Al₂MoO₆ (I4₁/amd)
functional: r²SCAN
calculated smallest direct band-gap energy Eg,dir: 3.64 eV

wurtzite CuH
functional: HSE
calculated smallest direct band-gap energy Eg,dir: 2.43 eV

ScGa2N3 (Pmn21)
functional: r²SCAN
calculated smallest direct band-gap energy Eg,dir: 1.52 eV

As₃BaLa₃S (P4/mmm)
functional: r²SCAN
calculated smallest direct band-gap energy Eg,dir: 0.26 eV

Ag₂HfIrO₅ (C2/m)
functional: r²SCAN
calculated smallest direct band-gap energy Eg,dir: 0.39 eV

MgThN2 (Pnma)
functional: r²SCAN
calculated smallest direct band-gap energy Eg,dir: 0.86 eV

post-spinel Mn₃O₄
functional: r2SCAN+U
calculated smallest direct band-gap energy Eg,dir: 1.30 eV

YScAl2O3N2 (Cmcm)
functional: HSE
calculated smallest direct band-gap energy Eg,dir: 3.77 eV

Mn₂MoO₅ (I4₁/amd)
functional: r2SCAN+U
calculated smallest direct band-gap energy Eg,dir: 1.45 eV

NdO₆Sc₂Y (Pmc2₁)
functional: r²SCAN
remark: 4f levels left out
calculated smallest direct band-gap energy Eg,dir: 4.81 eV

CuHfSnO5 (P212121)
functional: r2SCAN+rVV10
calculated smallest direct band-gap energy Eg,dir: 1.76 eV

NaO₃Ru (R3̄c)
functional: HSE
calculated smallest direct band-gap energy Eg,dir: 1.80 eV

GaN₅Si₃ (C2/m)
functional: r²SCAN
calculated smallest direct band-gap energy Eg,dir: 4.24 eV

MoS₄Sb (P1̄), spin polarization neglected
functional: r2SCAN+rVV10
calculated smallest direct band-gap energy Eg,dir: 1.27 eV

FeO (C2/c)
functional: HSE
calculated smallest direct band-gap energy Eg,dir: 2.29 eV
density: 5.85 g/cm³
measured: FeO (Fm-3m): density 5.99 g/cm³

AlGe₂N₃ (Cc)
functional: r²SCAN
calculated smallest direct band-gap energy Eg,dir: 2.18 eV

Ge₃N₃Y (C222₁)
functional: r²SCAN
calculated smallest direct band-gap energy Eg,dir: 0.53 eV

GeO₆Zr₂ (P2₁/c)
functional: r²SCAN
calculated smallest direct band-gap energy Eg,dir: 4.66 eV

Cr₄FeNaS₈ (F4̄3m)
functional: HSE
calculated smallest direct band-gap energy Eg,dir: 1.98 eV

CuF₈Ta (P2₁/m)
functional: r2SCAN+rVV10
calculated smallest direct band-gap energy Eg,dir: 1.83 eV

LaMg2MnGaP4 (Pnma)
functional: r2SCAN+rVV10
calculated smallest direct band-gap energy Eg,dir: 0.52 eV

AgFeO₄Se (P2₁)
functional: r2SCAN+U+rVV10
calculated smallest direct band-gap energy Eg,dir: 2.76 eV

CsGe₂K₂LiSi₂ (Pnma)
functional: HSE
calculated smallest direct band-gap energy Eg,dir: 1.95 eV
calculated band-gap energy (incl. SOC): 1.94 eV

O₄SiZn₂ (P4₁22)
functional: HSE
calculated smallest direct band-gap energy Eg,dir: 4.58 eV
measured: O4SiZn2 (willemite, R-3): band gap 5.4 eV

BaSr2Be6As6 (P-31m)
functional: r²SCAN
calculated smallest direct band-gap energy Eg,dir: 1.19 eV

MnFe2IrO6 (I212121)
functional: r2SCAN+U
calculated smallest direct band-gap energy Eg,dir: 0.29 eV

BaCl₄Li₂ (I422)
functional: PBE0
calculated smallest direct band-gap energy Eg,dir: 7.36 eV
density: 2.76 g/cm³
E_hull (compound itself excluded from the hull): 56 meV atom⁻¹

gamma-Li₃O₄P
functional: HSE
calculated smallest direct band-gap energy Eg,dir: 7.87 eV
measured: optical gap 8.37 eV (single crystal, 78 K, optical absorption edge at K = 100 cm-1)

Al6TaV3O16 (P1)
functional: HSE
calculated smallest direct band-gap energy Eg,dir: 3.28 eV
density: 4.46 g/cm³
E_hull (compound itself excluded from the hull): 23 meV atom⁻¹

Ba₃CaGeN₄ (P1̄)
functional: r²SCAN
calculated smallest direct band-gap energy Eg,dir: 1.05 eV

HLi (F4̄3m)
functional: HSE
calculated smallest direct band-gap energy Eg,dir: 6.42 eV

As₂BaCaPt (C2/m)
functional: r²SCAN
calculated smallest direct band-gap energy Eg,dir: 0.62 eV